DFT results

Ta₇Pt₆ [R-3m] was studied in r2SCAN meta-GGA, where its DOS within ~0.4 eV of EF equals 0.659 states/eV per atom, its VRH shear modulus G equals 135.1 GPa, its Young's modulus (Voigt–Reuss–Hill average) equals 346.7 GPa, its C11 equals 495.5 GPa, its C12 equals 161.5 GPa and its C13 equals 152.3 GPa.
V₁₁Mo [Immm] (uniaxial [010] strain of +0.75%) was studied in r2SCAN+SOC, where its DOS within ~0.4 eV of EF equals 1.483 states/eV per atom.
Experimentally, MnPd5P (P4/mmm) has a saturation moment per atom of 0.5714 μB (anti-CeCoIn5-type tetragonal, powder, 2 K, isothermal magnetization). Within r2SCAN meta-GGA, MnPd₅P [P4/mmm] is found to have a magnetic moment per atom of 0.66 Bohr magnetons per atom.
Within HSE06 hybrid DFT, Al₂NP [R3m] (external pressure of 6 GPa) is found to have a calculated Eg of 0.33 eV.
Within PET-OMat-S (machine-learned potential), PbSn₂Se₃ [Immm] ((001) in-plane biaxial strain of +0.75%) is found to have a cell volume per atom of 28.8 Å³ per atom.
C₆H₇N₃O₃ [P2₁/c] ((001) in-plane biaxial strain of +1.6%) was studied in r2SCAN+D3(BJ), where its calculated Eg equals 3.42 eV.
Within PBEsol+DMFT, TiCr2 [Fd-3m] is found to have a largest persistent d-electron local moment in the paramagnet of 0.087 Bohr magnetons, a largest instantaneous d-shell magnetic moment of 1.987 Bohr magnetons and a quasiparticle mass enhancement of 1.221.
Within SevenNet-0 (machine-learned potential), Na₂LiTiCl₆ [P-3m1] (remark: without LO-TO splitting) is found to have an ω_max(Γ) of 306 1/cm.